Calculated properties

CsRbF2 (P4/mmm) was studied in BLYP, where its calculated smallest direct gap equals 6.356 eV.
Hg2SnGeP4 (I-4) was studied in SCAN0, where its calculated smallest direct gap equals 1.426 eV.
Cd3ZnO4 (Pm) (+5.4% shear deformation between [001] and [010]) was studied in DFT-HSE06, where its calculated smallest direct gap equals 1.058 eV. As measured, unstrained Cd3ZnO4 (alloy, Fm-3m) has an optical gap of 2.8 eV.
Within r2SCAN0, MgCd2Zn2S5 (R3m) is found to have a calculated smallest direct gap of 3.695 eV.
LaScCu2O4 (P-3m1) was studied in HISS+SOC, where its calculated smallest direct gap equals 4.211 eV.
Within DFT-HSE06, LuSeF (P4/nmm) (at the lattice parameters of LaSeF) is found to have a calculated smallest direct gap of 2.563 eV.
Within DFT (LDA), LuGeNO2 (Imma) is found to have a calculated smallest direct gap of 1.507 eV.
Within HISS, Mg2Pb5S4Se3 (R3m) is found to have a calculated smallest direct gap of 1.307 eV and a hole mass (harmonic mean over directions) of 0.207 m_e.
FrAgCu2Se2 (C2/m) ((010) biaxial strain, ε = -1%) was studied in DD-PBE0, where its calculated smallest direct gap equals 3.127 eV.
Within DD-RSH-CAM, HfTi2SiC4 (P3m1) is found to have a calculated smallest direct gap of 1.451 eV.
InNbO4 (P2/c) was studied in TASK, where its calculated smallest direct gap equals 4.444 eV.
Within DFT-HSE06, CaO2 (C2/c) is found to have a calculated smallest direct gap of 5.210 eV.
Within HSEsol, NaRhSe2 (R3m) (at the lattice parameters of AgRhSe2) is found to have a calculated smallest direct gap of 1.922 eV.
Within DFT-PBEsol, ZnCd3Te3Se (R3m) is found to have a calculated smallest direct gap of 0.588 eV.
Ba2TlVO6 (I4/m) was studied in DFT-HSE06 (remark: doubtful), where its calculated smallest direct gap equals 2.781 eV, its hole mass (harmonic mean over directions) equals 0.707 m_e, its shear modulus (Hill average) equals 69.96 GPa, its Young's modulus (Hill average) equals 181.5 GPa, its elastic constant C11 equals 243.7 GPa and its elastic constant C12 equals 99.18 GPa.
CaC2-II was studied in HISS, where its calculated smallest direct gap equals 4.684 eV.
Within DFT-PBEsol, Mg5HgO6 (Amm2) is found to have a calculated smallest direct gap of 1.315 eV.
Within vdW-DF-cx, LaYV2O8 (I-4m2) (at 12 GPa) is found to have a calculated smallest direct gap of 3.014 eV.
In3Al2PSb4 (R3m) was studied in PBE0, where its calculated smallest direct gap equals 0.963 eV.
Within HISS, In2Al3P3As2 (R3m) (at the lattice parameters of In2Ga3P3As2) is found to have a calculated smallest direct gap of 2.228 eV.
cubic BaSnO3 (Pm-3m) was studied in DFT-HSE06, where its calculated smallest direct gap equals 3.026 eV. Experimentally, it has a smallest direct gap of 3.5 eV (cubic perovskite, approximate).
InGa4P5 (R3m) (under uniaxial strain of +2% in the [0001] direction, other dimensions fixed) was studied in HISS, where its calculated smallest direct gap equals 2.245 eV.
Within DFT-HSE06, LiIrS2 (R-3m) is found to have a calculated smallest direct gap of 2.300 eV.
Within DFT-r2SCAN, BaSrCa2O2Te2 (P3m1) is found to have a calculated smallest direct gap of 2.357 eV.
Within DFT-PBEsol, Rb2CdF2Cl2 (I4/mmm) is found to have a calculated smallest direct gap of 4.032 eV.
K4AuI2Cl (P2/m) was studied in DFT-HSE06, where its calculated smallest direct gap equals 3.939 eV.
Within HISS, NaAgAu2Se2 (C2/m) is found to have a calculated smallest direct gap of 2.828 eV.
Within DFT-HSE06, Hg2Zn3SSe4 (R3m) ((11-20) biaxial strain, ε = +1.2%) is found to have a calculated smallest direct gap of 0.714 eV, an energy relative to the unstrained cell of 2.322 meV/atom and a mean in-plane stress, positive in tension of 1.238 GPa.
Within r2SCAN+D3(BJ)-ATM, InGa2AlO6 (R-3) (+1.5% biaxial strain in the (0001) plane) is found to have a calculated smallest direct gap of 3.213 eV.
Within DFT-PBEsol, CsTiO6Cl (P312) is found to have a calculated smallest direct gap of 1.376 eV.
Within GW (G0W0@PBEsol), GaAl2As2Sb (I-4m2) (+1.5% uniaxial strain along [100]) is found to have a calculated smallest direct gap of 1.648 eV.
Within DFT-HSE06, BaZnCu2P2 (P-3m1) (remark: doubtful) is found to have a calculated smallest direct gap of 0.646 eV.